Computed values

Crystal & Space group & Case & lab value & Functional & Result \\
\hline
tetragonal Cd$_3$BeS$_4$ & #121 & - & - & PBEsol0 & theoretical direct band gap 3.241 eV \\
β-mercury sulfide & - & - & HgS (F-43m): optical gap = 0.54 eV (film, absorption edge from transmission and reflection) & HSE06+D3(BJ) & theoretical direct band gap 0.469 eV; ΔE relative to P3221 5.44 meV atom⁻¹ \\
tetragonal ZnLiKS$_2$ & #119 & - & - & DFT (LDA) & theoretical direct band gap 2.397 eV \\
hexagonal C$_3$Si$_3$N$_8$ & #174 & - & - & r²SCAN0 & theoretical direct band gap 4.927 eV \\
Ag4Hg2Sn2SOTe6 & Cm & - & - & hybrid DFT (HSE06) & theoretical direct band gap 0.637 eV \\
trigonal Ga$_3$B$_5$N$_7$P & #156 & - & - & hybrid DFT (HSE06) & theoretical direct band gap 2.021 eV \\
monoclinic ordered Sn$_{0.25}$Si$_{0.75}$S$_2$ & #5 & - & - & PBE0 & theoretical direct band gap 4.275 eV \\
tetragonal In$_5$LiS$_4$Se$_4$ & #111 & -2% [110] uniaxial strain & - & GLLB-SC & theoretical direct band gap 2.299 eV \\
Ba4SnCl10 & I4/m & - & - & M06-SX & theoretical direct band gap 5.443 eV \\
C18H8N4O2 & P21/c & at 2 GPa & - & rev-vdW-DF2 & theoretical direct band gap 1.210 eV \\
monoclinic C$_2$H$_6$Zn & #14 & at the lattice parameters of C$_2$H$_6$Cd & - & r²SCAN+D3(BJ) & theoretical direct band gap 4.859 eV \\
MgGeN2 & R-3m & - & MgGeN2 (Pna21): band gap = 4.28 eV (film, optical transmittance) & hybrid DFT (HSE06) & theoretical direct band gap 4.356 eV \\
Cs2NiBrCl5 & I4mm & +1.2% biaxial strain in the (001) plane & - & hybrid DFT (HSE06) & theoretical direct band gap 1.843 eV; elastic strain energy 0.309 meV atom⁻¹; mean in-plane normal stress in the tension-positive convention 0.192 GPa \\
monoclinic HgAg$_2$SiSeTe$_3$ & #8 & - & - & mBJ & theoretical direct band gap 0.740 eV \\
tetragonal Cd$_2$OSe & #122 & - & - & hybrid DFT (HSE06) & theoretical direct band gap 0.859 eV \\
orthorhombic ZrS$_3$ (zirconium trisulfide) & #63 & pressurized to 1.5 GPa & ZrS3 (P21/m) at ambient pressure: hole mass = 0.87 m_e (along b, nano-ARPES); ZrS3 (ZrSe3 type, P21/m) at ambient pressure: smallest direct gap = 2.57 eV (single crystal, E perpendicular to b, optical absorption) & HSE06+D3 & theoretical direct band gap 1.778 eV; direction-averaged hole mass m$_h$ (harmonic mean) 0.971 m_e \\
Ba2SbTaO6 & C2/m & - & - & hybrid DFT (HSE06) & theoretical direct band gap 2.687 eV \\
tetragonal ZnPb$_2$F$_6$ & #139 & - & - & DD-r²SCANH & theoretical direct band gap 7.589 eV; median energy of optical transitions 11.90 eV \\
orthorhombic ordered Sc$_{0.6}$In$_{0.2}$Ga$_{0.2}$N & #44 & biaxially strained by -4.5% in the (001) plane & - & hybrid DFT (HSE06) & theoretical direct band gap 1.772 eV; elastic strain energy 73.49 meV atom⁻¹; mean in-plane normal stress in the tension-positive convention -24.36 GPa \\
CaSc2O4 & Pnma & - & - & hybrid DFT (HSE06) & theoretical direct band gap 5.216 eV \\
cubic PbCd$_3$Te$_4$ & #215 & - & - & MN12-SX & theoretical direct band gap 1.964 eV \\
tetragonal XeF$_4$ (xenon tetrafluoride) & #87 & pressurized to 2 GPa & - & DD-r²SCANH & theoretical direct band gap 7.431 eV \\
orthorhombic CdInTlGeS$_4$ & #23 & - & - & hybrid DFT (HSE06) & theoretical direct band gap 1.083 eV \\
monoclinic ordered NaLiMg$_{0.5}$Zn$_{0.5}$Te$_2$ & #8 & - & - & hybrid DFT (HSE06) & theoretical direct band gap 2.036 eV; direction-averaged hole mass m$_h$ (harmonic mean) 0.538 m_e \\
rhombohedral PbSnO$_3$ (lead metastannate) & #148 & - & PbSnO3 (Fd-3m): band gap = 2.8 eV (powder, UV-vis diffuse reflectance) & DFT (r2SCAN) & theoretical direct band gap 3.714 eV \\
monoclinic HgMoO$_4$ (mercury(II) molybdate) & #15 & - & - & hybrid DFT (HSE06) & theoretical direct band gap 3.769 eV \\
orthorhombic CSe$_2$ (carbon diselenide) & #64 & - & - & evGW@r²SCAN & theoretical direct band gap 5.373 eV \\
cubic GaLiRb$_2$F$_6$ & #225 & - & - & DFT (LDA) & theoretical direct band gap 6.572 eV \\
tetragonal SnCs$_2$F$_4$I$_2$ & #139 & - & - & WC & theoretical direct band gap 2.731 eV \\
triclinic Zr$_2$HfS$_5$Te & #1 & - & - & LC-ωPBE & theoretical direct band gap 6.488 eV \\
orthorhombic Cs$_2$Te$_3$ & #36 & +2% uniaxial deformation along [100], cell otherwise fixed & - & HSE06@PBE & theoretical direct band gap 1.153 eV \\
monoclinic ZnPb$_4$Te$_5$ & #12 & - & - & DFT (r2SCAN) & theoretical direct band gap 0.894 eV \\